Calculated properties

When Ca₂AgMg (space group Amm2, no. 38) is calculated with HSE, the volume is 30.6 Å³ per atom.
When Hf2NbIn (space group Cmmm) is calculated with r2SCAN+rVV10, the density of states within about 0.4 eV of the Fermi level is 0.923 states/eV per atom.
We ran GGA-PBEsol on Ca₃Cd₂ (space group P3̄m1, no. 164) and found that its theoretical band gap is 0.00 eV.
When SrAg₂Sn₂ (space group I4/mmm, no. 139) is calculated with TM, the volume is 24.8 Å³ per atom. Experimentally, it has a volume of 25.58 Å³/atom (diffraction).
We ran r²SCAN on MgRh₂Si (space group Fm3̄m, no. 225) and found that its bulk modulus is 203 GPa.
We ran r²SCAN on Cd₃HgSSeTe₂ (space group Cm, no. 8) and found that its volume is 31.1 Å³ per atom.
When BeAg₂I₄ (space group I4̄2m, no. 121) is calculated with PET-MAD-S 1.6 (machine-learned potential), the elastic constant C44 is 9.47 GPa, the Poisson's ratio (Hill average) is 0.358, the longitudinal speed of sound in a polycrystal is 2.058 km/s, the transverse speed of sound in a polycrystal is 0.968 km/s and the elastic Debye temperature is 98.83 K.
We ran HSE on Y₃PdIn₂Al₃ (space group P6̄2m, no. 189) (remark: doubtful: it includes the strain energy of another functional's geometry) and found that its formation energy is -0.77 eV per atom.
We ran LDA on V₂FeW (space group P4/mmm, no. 123) and found that its volume is 12.6 Å³ per atom.
When AlB2-type zirconium diboride (shear strain of +4.5% between the [0001] and [11̄00] directions) is calculated with r²SCAN, the resistivity at 300 K is 5.4 μΩ cm. Measurements on unstrained ZrB2 (AlB2 type, P6/mmm) find a resistivity of 9.2 μΩ cm (293 K).
We ran r²SCAN on Rb₂CdGeS₄ (space group I4̄, no. 82) and found that its density is 3.507 g/cm³, its mean distance to the nearest neighbour is 2.552 Å, its lattice constant a is 7.355 Å and its mean distance from the Rb site to its first shell of neighbours is 3.460 Å.
When AlSiCN (space group P3m1) (+2.4% biaxial strain in the (0001) plane) is calculated with r²SCAN, the lattice constant a is 3.165 Å, the lattice constant c is 4.979 Å, the density is 3.118 g/cm³, the mean distance to the nearest neighbour is 1.863 Å, the shortest distance from C to its first shell of neighbours is 1.906 Å and the longest distance from C to its first shell of neighbours is 2.012 Å.